Simulation summary

Compound; Symmetry; Case; Method; Remark; Result; expt.
zinc-blende Si₀.₅Ge₀.₅; F4̄3m; -; PET-OMAD-S (machine-learned potential); without LO-TO splitting; highest optical phonon frequency at Γ 403 cm^-1; Si0.5Ge0.5 (diamond-type random alloy, Fd-3m): highest zone-centre phonon 490 cm⁻¹ (film, 300 K, Raman scattering)
C1 O8 Si3; Cmmm; -; r²SCAN; doubtful: it includes the strain energy of another functional's geometry; formation energy per atom -1.93 eV per atom; -
molybdenum diselenide (MoSe₂); -; sheet, uniaxially strained in-plane by -2.4%, normal to a shortest lattice vector; PET-OMat-S (machine-learned potential); -; "strain energy Es 5.678 meV per atom; 2D uniaxial stress σ (positive in tension) -2.338 N/m"; -
C1 Hf1 N1 Ti1; R3m; -; MACE-MPA-0 (machine-learned potential); -; formation energy per atom -1.39 eV per atom; -
Mn2 Re1 Sn1; Fm3̄m; -; DFT-LDA; doubtful; atomic volume 13.2 Å3/atom; -
ordered GeS₀.₂Te₀.₈; I4/mmm; pressurized to 4 GPa; GGA-PBE; -; "cell parameter a 4.094 Å; unit-cell edge length c 28.84 Å; density 6.223 g/cm³; mean nearest-neighbor separation 2.807 Å; shortest S–X distance (X in the first shell) 2.625 Å; first-shell S bond distance (max.) 2.895 Å"; -
germanium-III; -; -; PW91; -; calculated smallest direct gap 0.240 eV; -
GeS2; -; sheet; PBE+SOC; -; valence band maximum below the vacuum level 5.59 eV; -
Ga2AlAs3; P3m1; -; GGA-PBEsol; -; "cell parameter a 4.010 Å; unit-cell edge length c 19.62 Å; density 4.756 g/cm³; mean nearest-neighbor separation 2.453 Å; shortest Al–X distance (X in the first shell) 2.453 Å; first-shell Al bond distance (max.) 2.459 Å"; -
Br1 I5 Si1 Tl2; I4mm; -; GGA-PBEsol; -; atomic volume 34.3 Å3/atom; -
As1 Ga3 In1 N3; P3m1; -; DFT-LDA; doubtful: the k-mesh, or the interpolation on it, may be too coarse; density of states within about 0.2 eV of the Fermi energy 0.115 states/eV per atom; -
N8 Si5 Zr1; Pm; -; AM05; -; calculated smallest direct gap 2.576 eV; -
stannic oxide (SnO₂); C222₁; -; revPBE; -; calculated smallest direct gap 1.921 eV; SnO2 (P42/mnm): band gap 3.6 eV (300 K, optical)
Ag1 Al3 Li2 O6; C2/m; -; PBE0@PBE; -; calculated smallest direct gap 5.289 eV; -
platinum diantimonide (PtSb₂); P3̄m1; -; DFT-LDA; -; bulk modulus 88 GPa; -
Cd3 Se2 Sn1 Te2; C2/m; -1% biaxial strain parallel to (001); GGA-PBEsol; -; atomic volume 25.2 Å3/atom; -